* tetragonal LaIrGe2Sn (space group I4mm, no. 107): r2SCAN lowest optical-branch frequency at the BZ center (negative for an imaginary mode) 75.17 cm-1
* L12 Pd3Sn (space group Pm-3m, no. 221), +3% (110) biaxial strain: LDA lowest optical-branch frequency at the BZ center (negative for an imaginary mode) 93.44 cm-1
* cubic CrMn2Ga (space group Fm-3m, no. 225): r2SCAN (remark: doubtful: the run may have ended in a false, metastable or unconverged electronic or spin state) lowest optical-branch frequency at the BZ center (negative for an imaginary mode) 158.3 cm-1
* trigonal CaMg2Sb2 (space group P-3m1, no. 164), +1.5% uniaxial strain parallel to [11-20]: r2SCAN lowest optical-branch frequency at the BZ center (negative for an imaginary mode) 78.92 cm-1, mean phonon thermal conductivity κph at a temperature of 300 K 5.150 W/mK, lattice thermal conductivity κ⊥ (normal to c) at 300 K 5.357 W/mK, lattice thermal conductivity κL along c at 300 K 4.736 W/mK, lattice thermal conductivity (κxx + κyy + κzz)/3 at 300 K with one isotope per element 5.224 W/mK [experiment: unstrained CaMg2Sb2 (P-3m1): thermal conductivity = 4.55 W/(m K) (polycrystal, 295 K, laser flash)]
* tetragonal TiPd2 (space group I4/mmm, no. 139), +1% uniaxial strain parallel to [100]: PET-OMAD-S (machine-learned potential) lowest optical-branch frequency at the BZ center (negative for an imaginary mode) 139.4 cm-1
* W2MoRu (space group Fm-3m), on the lattice of Nb2MoRu: PET-OMAD-S (machine-learned potential) lowest optical-branch frequency at the BZ center (negative for an imaginary mode) 50.17 cm-1
* monoclinic CoAlSi (space group P2_1/m, no. 11): MACE-MPA-0 (machine-learned potential) lowest optical-branch frequency at the BZ center (negative for an imaginary mode) 163.8 cm-1
* hexagonal ordered Si0.5Sn0.5 (space group P6_3mc, no. 186), +2% (0001) biaxial strain, out-of-plane dimension fixed: PBEsol lowest optical-branch frequency at the BZ center (negative for an imaginary mode) 28.40 cm-1